{"compound": "MoCo3Si4", "space_group": "R3", "system": "+1% biaxial strain in the (0001) plane", "method": "PBEsol", "computed energy band gap [eV]": 0.00}
{"compound": "Sn4Ge4SeSTe6", "space_group": "Pm, monoclinic", "system": "biaxially strained by -1% in the (001) plane", "method": "PBE0", "computed energy band gap [eV]": 1.01}
{"compound": "Co4PdPt", "space_group": "Cm", "system": "no spin", "method": "HSE06", "computed energy band gap [eV]": 0.00}
{"compound": "Ca3WO6", "space_group": "P2_1/c, monoclinic", "measured": "band gap = 3.6 eV (powder, diffuse reflectance)", "method": "RS-DDH", "computed energy band gap [eV]": 5.32}
{"compound": "FeMnO3", "space_group": "P2_1/m, monoclinic", "system": "at a pressure of 8 GPa", "method": "HSE06", "computed energy band gap [eV]": 0.64}
{"compound": "MnTiO3", "space_group": "Pnma", "method": "evGW0@r²SCAN", "remark": "not the ground state", "computed energy band gap [eV]": 2.81}
{"compound": "InI3", "system": "free-standing 2D crystal", "method": "PBEsol", "computed energy band gap [eV]": 1.83}
{"compound": "In3Al2P5", "space_group": "R-3m, rhombohedral", "measured": "In3Al2P5 (alloy, P63mc): band gap = 2.23 eV (nanostructure, 300 K, photoluminescence)", "method": "HSE06", "computed energy band gap [eV]": 0.00}
{"compound": "BaSr3Pt4Te4", "space_group": "C2/m, monoclinic", "system": "-1% uniaxial deformation along [010]", "method": "HISS", "computed energy band gap [eV]": 0.00}
{"compound": "Mg2Pt2ZnIn", "space_group": "P-4m2, tetragonal", "system": "at a pressure of 4 GPa", "method": "HSE06", "computed energy band gap [eV]": 0.00}
{"compound": "SrMgSCl2", "space_group": "P2/m, monoclinic", "method": "SOGGA11-X", "computed energy band gap [eV]": 6.03}
{"compound": "HgI", "space_group": "I4/mmm", "system": "at 0.5 GPa", "measured": "HgI (I4/mmm): band gap = 2.37 eV (at 300 K, by optical absorption, on a single crystal)", "method": "HSE06+D3", "computed energy band gap [eV]": 2.34}
{"compound": "PtCoO2 delafossite", "system": "-1.5% uniaxial deformation along [0001]", "measured": "unstrained PtCoO2 (delafossite 3R, R-3m): band gap = 0 eV (metallic, no gap)", "method": "rSCAN", "computed energy band gap [eV]": 0.00}
{"compound": "Ag2HfSO6", "space_group": "Fm-3m, cubic", "system": "at a pressure of 7.5 GPa", "method": "HSE06", "computed energy band gap [eV]": 4.00}
{"compound": "YRu2Hg3", "space_group": "P6/mmm, hexagonal", "system": "constrained to the YRu2Zn3 lattice", "method": "r2SCAN", "computed energy band gap [eV]": 0.00}
{"compound": "Ag5PS4Cl2", "space_group": "Amm2, orthorhombic", "measured": "band gap = 2.71 eV (powder, UV-vis-NIR diffuse reflectance)", "method": "HSE06", "computed energy band gap [eV]": 2.71}